First-principles data

PBE gives In2TeS (space group R-3m) (at 1 GPa) a theoretical bandgap of 0.00 eV. Experiment gives CdSe (F-43m) a band gap of 1.7 eV (zincblende, 300 K). GW (G₀W₀@PBEsol) gives zinc-blende CdSe (space group F-43m) a theoretical minimum vertical band gap of 1.209 eV. PBE predicts that trigonal Sc2GaN3 (space group P-3m1) has an average volume per atom of 10.9 Å³/atom. PW91 predicts that cubic PbSn (space group Pm-3m) (remark: doubtful) has a mean Fermi velocity ⟨vF⟩ of 11.29 10⁵ m/s. As measured, In0.5Ga0.5N (alloy, wurtzite, P63mc) has a band gap of 1.75 eV (film, 295 K, optical absorption). GW (G₀W₀@PBE) gives tetragonal ordered In0.5Ga0.5N (space group P-4m2) ((001) in-plane biaxial strain of -3%, no out-of-plane cell relaxation) a theoretical minimum vertical band gap of 0.966 eV. r2SCAN+D3(BJ) predicts that ZrTiSe4 (space group P2/m) (-2.4% biaxial strain in the (100) plane) has a maximum first-shell bond length around zirconium of 2.650 angstrom and a strain perpendicular to the (100) plane of 1.288 %. PBE predicts that orthorhombic ReFeCoNi (space group Pmmm) (remark: not the ground state) has a formation energy of 0.10 eV atom⁻¹. r2SCAN gives θ-CuGa2 ((001) in-plane biaxial strain of -2.25%, no out-of-plane cell relaxation) a lowest optical phonon frequency at Γ (imaginary shown as negative) of 79.59 cm^-1. CHGNet 0.3.0 (machine-learned potential) predicts that tetragonal Be12Ta (space group I4/mmm) has an average volume per atom of 8.6 Å³/atom. r2SCAN gives La2AlNiO6 (space group P4/mmm) (-1% biaxial strain in the (001) plane) a density of states within about 0.2 eV of the Fermi energy of 0.116 states/eV per atom and a spin polarization near EF of -4.64 %. r2SCAN gives tetragonal NbW2Ge3Si3 (space group I4mm) ((100) in-plane biaxial strain of +2%, no out-of-plane cell relaxation) a theoretical bandgap of 0.00 eV. Experiment gives Cu2O (Pn-3m) a shear modulus of 10.35 GPa (cuprite), a Young's modulus of 30.12 GPa, a C11 of 121 GPa, a C12 of 100.3 GPa (pulse-echo), a C44 of 10.9 GPa (cubic) and a Poisson's ratio of 0.455 (Cu2O type, Hill average from single-crystal elastic constants, ultrasonic pulse). MACE-MPA-0 (machine-learned potential) predicts that cubic dicopper oxide (space group Pn-3m) has a Voigt–Reuss–Hill shear modulus of 8.61 GPa, an isotropic Young's modulus in the Voigt–Reuss–Hill (VRH) scheme of 25.22 GPa, a single-crystal elastic constant C11 of 130.9 GPa, a single-crystal elastic constant C12 of 107.2 GPa, a single-crystal elastic constant C44 of 6.96 GPa and a Hill-averaged Poisson ratio of 0.464. optB88-vdW gives monoclinic RhCu3Al8 (space group C2) (-2.4% isotropic strain within the (001) plane) a density of states within about 0.4 eV of the Fermi energy of 0.335 states/eV per atom. GFN1-xTB (tight binding) gives a free-standing 2D crystal of ordered MoS1.5Se0.5 a theoretical bandgap of 1.26 eV. PET-OMat-S (machine-learned potential) predicts that monoclinic ordered CeCl1.5Br1.5 (space group Pm) has an average volume per atom of 29.2 Å³/atom. PBEsol gives orthorhombic MoAg (space group Cmmm) (-2.4% isotropic strain within the (010) plane) a lattice constant a of 3.608 angstrom, a lattice parameter b of 3.886 angstrom, a c of 4.406 angstrom, a density of 10.96 g/cm^3, an average nearest-neighbour interatomic distance of 2.652 angstrom and a minimum first-shell distance around Ag of 2.652 angstrom.